Simulation summary

| formula | space group | case | experimental value | theory | remark | result |
|---|---|---|---|---|---|---|
| Hf2NiCu | Amm2 | -0.8% biaxial strain in the (010) plane | - | PET-OMat-S (machine-learned potential) | - | strain energy 1.055 meV atom⁻¹; ⟨σ∥⟩ (tension positive) -1.335 GPa |
| rubidium lead iodide (RbPbI3) | Cmcm | - | - | PET-MAD-S 1.6 (machine-learned potential) | - | minimum optical phonon frequency ω_min at the Γ point (imaginary modes negative) 21.45 cm⁻¹ |
| zirconium platinum germanide (ZrPtGe2) | Pmn21 | [010]–[100] shear strain: +4.5% | - | WC | - | DOS within ~0.2 eV of EF 0.408 states/eV per atom |
| Ba2AlSbO6 | P4/mmm | - | - | GGA-PBEsol | - | atomic volume 12.7 Å³/atom |
| Li3CoB3O7 | P-1 | - | - | PBE+U | - | total magnetic moment per atom 0.00 μB per atom |
| Co-Cu compound CoCu | P-6m2 | - | - | MEAM (force field) | - | B0 178 GPa |
| CsTlI2 | P-3m1 | - | - | PET-MAD-S 1.6 (machine-learned potential) | without LO-TO splitting | highest Γ-point phonon frequency 70 cm⁻¹ |
| CO2 | Fd-3m | - | CO2 (cubic): refractive index = 1.4 (at 589 nm, solid CO2) | GGA-PBE | - | minimum optical phonon frequency ω_min at the Γ point (imaginary modes negative) -411.3 cm⁻¹; average high-frequency dielectric constant 2.963; static refractive index n(0) averaged over directions 1.721; refractive index difference ne − no 0.000 |
| CdSnO2 | P4/nmm | at 1.5 GPa | - | PBE+D3(BJ) | - | harmonic average of the effective mass of holes over crystal directions 0.772 mₑ |
| wurtzite SiC | - | -1.5% strain along [11-20], no Poisson relaxation | unstrained SiC (2H, P63mc): band gap = 3.3 eV (indirect) | GW (G₀W₀@PBE) | - | calculated bandgap 2.98 eV |
| TiSi | Cmmm | - | - | WC | without LO-TO splitting | highest Γ-point phonon frequency 365 cm⁻¹ |
| ordered Hg0.2Zn0.8Te | I-4 | - | - | GGA-PBE | - | me* 0.06 mₑ |
| BaSrCaMgSn2O8 | P3m1 | - | - | MACE-MPA-0 (machine-learned potential) | - | ΔHf -2.34 eV atom⁻¹ |
| hexagonal K3Bi | P63/mmc | - | - | LDA | doubtful: the gap is so narrow that the bands may be crossed or inverted | calculated bandgap 0.05 eV |
| GeSi5C5Sn | R3 | - | - | MS2 | - | me* 0.36 mₑ |
| TiAl3-type VPt3 | - | - | VPt3 (phase not stated): ordered moment = 1 μB (for V, 1.7 K, atomically ordered) | GGA-PBEsol | - | DOS within ~0.2 eV of EF 0.930 states/eV per atom; mean Fermi speed 3.088 10⁵ m/s; spin polarization near the Fermi level 26.42 %; largest local spin magnetic moment μ_spin 0.485 μB |
| NaCrWS4 | P2/m | - | - | GGA-PBE | - | total magnetic moment per atom 0.24 μB per atom |
| wurtzite GaAs | - | under uniaxial strain of -0.8% in the [1-100] direction | - | GFN1-xTB (tight binding) | - | minimum optical phonon frequency ω_min at the Γ point (imaginary modes negative) 46.71 cm⁻¹ |
| Ru-Mo compound RuMo | R-3m | - | - | GGA-PBE | - | DOS within ~0.2 eV of EF 1.053 states/eV per atom |
| ordered Cd0.5Zn0.5Se | P3m1 | - | - | GGA-PBEsol | without LO-TO splitting | highest Γ-point phonon frequency 209 cm⁻¹ |
| Pb2BiNbO6 | Amm2 | - | - | r²SCAN | - | ΔHf -1.78 eV atom⁻¹ |
| ordered Hf0.5Zr0.5O2 | P21/c | - | - | LDA | - | harmonic average of the effective mass of holes over crystal directions 1.892 mₑ |
| Ge2GaSbTe5 | R3m | - | - | rev-vdW-DF2 | - | ΔHf -0.12 eV atom⁻¹ |
| LiMnSeTe | Cm | +3% uniaxial strain along [100] | - | LDA | - | DOS within ~0.4 eV of EF 0.310 states/eV per atom; largest local spin magnetic moment μ_spin 3.703 μB |
| Mn-Rh-Li compound MnRhLi2 | Fm-3m | external pressure of 3 GPa | - | PET-OMat-S (machine-learned potential) | - | atomic volume 12.7 Å³/atom |
| C14 ScFe2 | P63/mmc | -1% (10-10) biaxial strain | ScFe2 (P63/mmc): net moment = 0.773 μB/atom (at 4 K, from magnetisation isotherms, on a powder) | LDA | - | total magnetic moment per atom 0.87 μB per atom |
| lanthanum copper indium oxide (LaCu2InO4) | C2/m | +2% (001) biaxial strain | - | r²SCAN | - | strain energy 6.072 meV atom⁻¹; ⟨σ∥⟩ (tension positive) 3.085 GPa |
| PbMgSe2 | P3m1 | - | - | PET-MAD-S 1.6 (machine-learned potential) | - | ΔHf -0.92 eV atom⁻¹ |
| Ca-Mg-Zr compound CaMg4Zr | P-6m2 | - | - | revPBE | - | DOS within ~0.4 eV of EF 0.985 states/eV per atom |
| iron zinc carbide (Fe3ZnC) | Pm-3m | - | - | GGA-PBEsol | - | total magnetic moment per atom 0.81 μB per atom |
| TaS2 | - | sheet, +1.5% biaxial strain in its plane | - | GGA-PBEsol | - | DOS within ~0.2 eV of EF 0.520 states/eV per atom; strain energy 5.093 meV atom⁻¹; mean normal membrane stress (tension positive) 1.780 N/m |
| vanadium niobium oxide (VNbO4) | P-421m | ferromagnetic order | - | rSCAN | - | DOS within ~0.4 eV of EF 0.202 states/eV per atom; spin polarization near the Fermi level 95.56 %; largest local spin magnetic moment μ_spin 1.720 μB |